Computed values

crystal, space group, theory, result, observed
CuZn2AlSe4, I-42m, HSE06, computed minimum vertical gap between the valence and conduction bands 2.24 eV; computed electronic band gap Eg with SOC included 2.18 eV, -
spinel Y2CdSe4, Fd-3m, r2SCAN+rVV10, computed minimum vertical gap between the valence and conduction bands 1.05 eV, -
Ba3Y2O6, I4/mmm, r2SCAN0, computed minimum vertical gap between the valence and conduction bands 4.91 eV; ρ_calc 5.61 g cm⁻³; E_compound − E_competing phases 55 meV per atom, -
CdSnSbP, I212121, HSE06, computed minimum vertical gap between the valence and conduction bands 0.32 eV, -
calciotantite (CaTa4O11), -, HSE06, computed minimum vertical gap between the valence and conduction bands 5.22 eV; computed electronic band gap Eg with SOC included 4.93 eV, band gap 4.5 eV (optical transmission)
Al2MoO6, P42/mnm, HSE06, computed minimum vertical gap between the valence and conduction bands 2.34 eV; ρ_calc 4.77 g cm⁻³; E_compound − E_competing phases 107 meV per atom, -
GeSi3O8, P3221, HSE06, computed minimum vertical gap between the valence and conduction bands 7.03 eV, -
Y3GaO6, Cmc21, HSE06, computed minimum vertical gap between the valence and conduction bands 5.60 eV; computed electronic band gap Eg with SOC included 5.48 eV; ρ_calc 5.44 g cm⁻³; E_compound − E_competing phases 6 meV per atom, "band gap 5.49 eV (powder, UV-visible absorption)"
Ag2MgSiTe4, I-42m, HSE06, computed minimum vertical gap between the valence and conduction bands 1.42 eV, -
AgBe2AlTe4, I-42m, HSE06+D3, computed minimum vertical gap between the valence and conduction bands 2.60 eV; ρ_calc 5.50 g cm⁻³; E_compound − E_competing phases 47 meV per atom, -
GaAlAsP, R3m, HSE06, computed minimum vertical gap between the valence and conduction bands 2.07 eV; ρ_calc 3.88 g cm⁻³; E_compound − E_competing phases 34 meV per atom, -
AgPS, Pnma, HSE06, computed minimum vertical gap between the valence and conduction bands 1.04 eV; computed electronic band gap Eg with SOC included 0.86 eV, -